| crystal | space group | system | method | remark | result | measured |
|---|---|---|---|---|---|---|
| BiLi6As | P4/mmm | - | DFT (LDA) | - | Debye temperature from elastic wave velocities 359.8 K | - |
| MoTiBa2O6 | Fm-3m | - | optB88-vdW | - | mean atomic volume 13.2 A^3/atom | - |
| CuLiO2 | C2/m | - | PET-OMAD-S+D3(BJ) (machine-learned potential) | - | mean atomic volume 8.8 A^3/atom | - |
| ordered Zr0.2Ti0.8N | I4/m | - | DFT-r2SCAN | - | lattice constant a 6.826 Å; unit-cell parameter c 4.337 Å; ρ 5.797 g/cm^3; nearest-neighbor distance averaged over all atoms 2.099 Å; shortest bond length from Ti to its first coordination sphere 2.081 Å; maximum distance from Ti to its first-shell neighbors 2.182 Å | - |
| NbTaV2O8 | Pm | magnetic ordering: ferromagnetic | DFT-PBE | - | magnetic moment per atom 0.28 μB per atom | - |
| AlInCdTe4 | - | two-dimensional crystal | DFT-PBE | - | IP 4.50 eV | - |
| NbW3Se8 | Pmm2 | - | LAK | - | average DOS within approximately ±0.4 eV of the Fermi level 0.229 states/eV per atom | - |
| ordered Hf0.5Zr0.5O2 | Pban | under biaxial strain of +2% in the (100) plane | r2SCANh | - | computed band gap 5.64 eV | - |
| NiCu3 | P4/mmm | - | DFT (LDA) | - | mean atomic volume 10.7 A^3/atom | - |
| MoNaO2 | R-3m | under biaxial strain of +1.2% in the (0001) plane | DFT-PBEsol | - | mean atomic volume 10.4 A^3/atom | - |
| Zn2MgO3 | Cm | under biaxial strain of +2% in the (010) plane | DFT-PBE | - | CBM effective mass 0.22 m_e | - |
| SnTiBa2O6 | P4/mmm | +2.4% [001] uniaxial strain, lateral dimensions fixed | DFT-PBE | - | computed minimum direct energy gap 1.770 eV | - |
| MnCrTe2 | Pmma | from an orthorhombic Pmc2_1 starting model | DFT-r2SCAN | doubtful: it relaxed to a cell whose proportions differ from the given one's by over 8% | average DOS within approximately ±0.2 eV of the Fermi level 0.419 states/eV per atom; spin polarization around the Fermi energy 54.39 %; largest local magnetic moment (spin contribution) 4.398 μB | - |
| Al3Cu3Ni2 | C2/m | - | DFT-r2SCAN | - | average DOS within approximately ±0.2 eV of the Fermi level 0.313 states/eV per atom | - |
| CuI | P3m1 | +2% biaxial strain in the (0001) plane | r2SCAN+D3(BJ) | - | strain perpendicular to the (0001) plane -1.113 % | - |
| Sn6CuNi5 | P-3m1 | - | DFT-r2SCAN | - | mean atomic volume 17.2 A^3/atom | - |
| ordered Cd0.5Zn0.5Te | R-3m | - | vdW-DF-C09 | doubtful: it includes the strain energy of another functional's geometry | E_f -0.17 eV atom⁻¹ | - |
| Pb2ScSbO6 | P4/mmm | - | DFT-PBEsol | - | Debye temperature from elastic wave velocities 444.2 K | - |
| Ir4Ni3MgO12 | Im-3 | - | PBE+U | - | largest local magnetic moment (spin contribution) 1.750 μB | - |
| InMg14Sb | P-6m2 | - | DFT-PBE | - | E_f -0.05 eV atom⁻¹ | - |
| Al | Fm-3m | - | CHGNet 0.3.0 (machine-learned potential) | - | bulk modulus K 52 GPa | bulk modulus 77 GPa (fcc) |
| SrBiNO2 | I4/mcm | at 5 GPa | DFT-PBEsol | - | volumetric change -4.139 % | - |
| NaScF4 | R-3m | - | SCAN | - | computed minimum direct energy gap 6.924 eV | - |
| Hf2ScKO6 | P4/mmm | - | DFT-PBEsol | without LO-TO splitting | maximum zone-center phonon frequency (no LO-TO splitting) 863 cm^-1 | - |
| Ni2SrP3 | P21/c | - | DFT-PBE | - | lattice constant a 8.093 Å; lattice parameter b 5.493 Å; unit-cell parameter c 10.75 Å; β (conventional cell) 107.0 ° | - |
| ordered Sc0.5Ga0.5N | P3m1 | under biaxial strain of +1% in the (11-20) plane | DFT-PBE | - | elastic strain energy 1.858 meV/atom; half-trace of the in-plane stress tensor (compression negative) 2.370 GPa | - |
| NaNbO3 | P4/mbm | at 8 GPa | PET-OMAD-S (machine-learned potential) | - | mean atomic volume 11.3 A^3/atom | NaNbO3 (Pbcm) at ambient pressure: volume 11.89 Å³/atom (diffraction) |
| ordered Nb0.5Ta0.5C | P4/mmm | - | PET-OMat-S (machine-learned potential) | without LO-TO splitting | maximum zone-center phonon frequency (no LO-TO splitting) 573 cm^-1 | - |
| PtNiCu2Al4 | Pmmm | - | r2SCAN+rVV10 | - | average DOS within approximately ±0.2 eV of the Fermi level 0.226 states/eV per atom | - |
| TaMoSeTe3 | - | sheet, +0.5% uniaxial strain in its plane, at right angles to a shortest lattice vector | DFT-PBEsol | - | computed band gap 0.00 eV | - |
| Al2GaInO6 | R3 | under biaxial strain of -0.5% in the (0001) plane | PBE+D3(BJ) | - | computed band gap 2.90 eV | - |
| Al4Ni4Co3 | P3m1 | - | DFT-PBEsol | - | ρ 6.684 g/cm^3; nearest-neighbor distance averaged over all atoms 2.361 Å; lattice constant a 3.940 Å; unit-cell parameter c 9.602 Å; mean distance between the Al site and its first-shell neighbors 2.510 Å | - |